Calculated properties

PBE predicts that Pb2Sn4SSe5 (Cm) (-1% uniaxial strain along [001]) has a mean atomic volume of 28.2 Å³ per atom.
rev-vdW-DF2 predicts that AlBSb2 (C2/m) has a mean atomic volume of 23.7 Å³ per atom.
PET-MAD-S 1.6+D3(BJ) (machine-learned potential) gives t-tellurium (-1% (0001) biaxial strain) a mean atomic volume of 34.5 Å³ per atom. Experimentally, unstrained Te (P3121) has a volume of 33.99 Å³/atom (diffraction).
rVV10 gives MoReTe4 (P-6m2) (at 3 GPa) a mean atomic volume of 25.1 Å³ per atom.
r²SCAN predicts that InGaAl2As2Sb2 (Pm) has a mean atomic volume of 27.5 Å³ per atom.
PET-MAD-S 1.6 (machine-learned potential) predicts that hexagonal TaSiC$_{2}$ (P6$_{3}$mc) (+1.5% (0001) biaxial strain) has a mean atomic volume of 12.5 Å³ per atom.
PET-OMAD-S+D3(BJ) (machine-learned potential) predicts that Zr3Si3N8 (C2) has a mean atomic volume of 11.5 Å³ per atom.
PET-OMAD-S (machine-learned potential) gives orthorhombic SnAsGe$_{2}$ (Pmm2) a mean atomic volume of 20.9 Å³ per atom.